DFT results

r2SCAN+U predicts that NaFe(PO4)(OH) (space group P-1) has a cell volume per atom of 10.4 Å3/atom.
r2SCAN+rVV10 gives orthorhombic CuSi2O5 (space group Imm2) a cell volume per atom of 14.1 Å3/atom.
r²SCAN gives orthorhombic UCaF6 (space group Pmma) a calculated band gap of 1.02 eV.
PBEsol predicts that hexagonal lanthanum dialuminide (space group P6/mmm) has a net spin moment of 0.00 Bohr magnetons per atom.
PBEsol gives rhombohedral SnCu3S5 (space group R3m) a mass per unit volume of 4.72 g/cm³ and a total DOS at the Fermi energy of 0.32 per eV per atom.
PBE predicts that tetragonal Mn3MgO4 (space group P-4m2) has a cell volume per atom of 12.6 Å3/atom.
r²SCAN predicts that orthorhombic PdFeF5 (space group Pnna) has a cell volume per atom of 12.7 Å3/atom.
PBE gives perovskite NiEuO3 (space group Pnma) a mass per unit volume of 7.81 g/cm³, a ΔE vs. competing phases of -8 meV per atom, a cohesive energy of 5.06 eV atom⁻¹ and a total DOS at the Fermi energy of 1.43 per eV per atom.
r²SCAN predicts that monoclinic Li8Sb2O7 (space group Cm) has a calculated band gap of 3.32 eV.
r²SCAN predicts that orthorhombic VHfSi (space group Pnma) has a cell volume per atom of 15.8 Å3/atom.
r2SCAN+rVV10 gives Pb4HgS5 (space group C2) a calculated band gap of 0.80 eV.
r²SCAN gives NaVO2 (space group R-3m) a mass per unit volume of 4.27 g/cm³.
PBE gives tetragonal chromium(IV) fluoride (space group P4_2/mnm) a cell volume per atom of 16.4 Å3/atom. As measured, CrF4 (C2/c) has a volume of 12.42 Å³/atom (diffraction).
r²SCAN gives cubic GaMnCu2 (space group Fm-3m) a maximum local magnetic moment of 3.80 Bohr magnetons, a saturation magnetic polarisation Js of 0.88 T, an absolute DOS spin polarization at EF of 10 % and an energy change from FM to the most stable non-FM ordering of 50 meV per magnetic atom.
r²SCAN predicts that orthorhombic Zn5Ba (space group Cmcm) (nonmagnetic calculation) has a ΔHf of -0.26 eV atom⁻¹.
HSE06 predicts that LuHO (space group Pnma) has a calculated Eg^dir of 5.40 eV.
r²SCAN gives tetragonal Cs2GeBr2Cl2 (space group I4/mmm) a mass per unit volume of 3.62 g/cm³, a ΔE vs. competing phases of 35 meV per atom and a cohesive energy of 3.07 eV atom⁻¹.
r²SCAN predicts that triclinic GdLaCl6 (space group P-1) has a cell volume per atom of 25.8 Å3/atom.
PBE predicts that hexagonal Ta3BAs2 (space group P6_3/mmc) has an elastic shear modulus of 129.1 GPa and an E of 316 GPa.
r2SCAN+U gives Ra2NdFeO5 (space group P21/c) (remark: 4f moments left out) an energy change from FM to the most stable non-FM ordering of -2 meV per magnetic atom.
r²SCAN predicts that CoNi2CuAl2 (space group P-3m1) has a ΔHf of -0.41 eV atom⁻¹.
r2SCAN+U gives hexagonal VMnRb2F6 (space group P-6m2) a cell volume per atom of 15.8 Å3/atom.
r²SCAN gives NiIr2 (space group P4/mmm) a net spin moment of 0.00 Bohr magnetons per atom.
r2SCAN+U predicts that orthorhombic AlMnBO4 (space group Pnma) has a ΔHf of -2.78 eV atom⁻¹.